Formula; Space group; Functional; Remark; ω_max(Γ) [cm⁻¹]; experimental value
Rb2PdF3Cl; Amm2, orthorhombic; GGA-PBEsol; without LO-TO splitting; 511; -
Ir3Co; Pm-3m; GGA-PBEsol; without LO-TO splitting; 206; -
LiNO3; R32, rhombohedral; SevenNet-0 (machine-learned potential); without LO-TO splitting; 1346; LiNO3 (R-3c): highest zone-centre phonon 1385 cm⁻¹ (single crystal, polarized Raman spectroscopy)
Fe4ZrSi3; P4/mmm; HISS; without LO-TO splitting; 493; -